Simulation summary

Crystal & Space group & System & Method & Remark & Highest Γ-point phonon frequency [cm⁻¹] & experiment \\
\hline
Sr$_{2}$ZrNbO$_{6}$ & P4/mmm & - & DFT-PBE & without LO-TO splitting & 693 & - \\
δ′-NbN & P63/mmc & - & DFT-PBE & without LO-TO splitting & 635 & - \\
Cu$_{2}$In$_{3}$ & C2/m & - & DFT-PBEsol & without LO-TO splitting & 187 & - \\
Ga$_{2}$AlSbN$_{2}$As$_{2}$ & P3m1 & - & MACE-MPA-0 (machine-learned potential) & without LO-TO splitting & 603 & - \\
WTiO$_{4}$ & Cmmm & - & DFT-PBEsol & without LO-TO splitting & 689 & - \\
In$_{3}$PSb$_{2}$ & I$\bar{4}$m2 & biaxial ε$_{∥}$ = +0.5%, (001) plane & DFT-PBE & without LO-TO splitting & 258 & - \\
zinc-blende AlP & F-43m & - & PBE+D3(BJ) & without LO-TO splitting & 445 & zone-centre TO phonon 439.4 cm⁻¹ (zincblende, single crystal) \\
omega-niobium & - & - & PET-OMat-S (machine-learned potential) & without LO-TO splitting & 188 & - \\
In$_{2}$NP & Pmc2$_{1}$ & +2% uniaxial deformation along [100] & SevenNet-l3i5+D3(BJ) (machine-learned potential) & without LO-TO splitting & 472 & - \\
double perovskite Ba$_{2}$CaTeO$_{6}$ & - & pressure: 12 GPa & DFT-PBE & without LO-TO splitting & 786 & Ba2CaTeO6 (Fm-3m) at ambient pressure: highest zone-centre phonon 748 cm⁻¹ (powder, Raman) \\
CoNiSi4 & P4/mmm & -2% biaxial strain in the (001) plane & PET-MAD-S 1.6 (machine-learned potential) & without LO-TO splitting & 412 & - \\
SnSi4Ge5 & I-4m2 & - & DFT-r2SCAN & without LO-TO splitting & 402 & - \\
ordered Sc$_{0.5}$In$_{0.25}$Al$_{0.25}$N & C2/m & +1.6% uniaxial deformation along [100] & PET-OMat-S (machine-learned potential) & without LO-TO splitting & 627 & - \\
Ta$_{2}$Mo & Fmmm & - & PET-OMAD-S (machine-learned potential) & without LO-TO splitting & 194 & - \\
LaTiO$_{2}$Se & P4/mmm & - & DFT-PBE & without LO-TO splitting & 385 & - \\
1T-SnSSe & - & - & PBE+D3(BJ) & without LO-TO splitting & 307 & - \\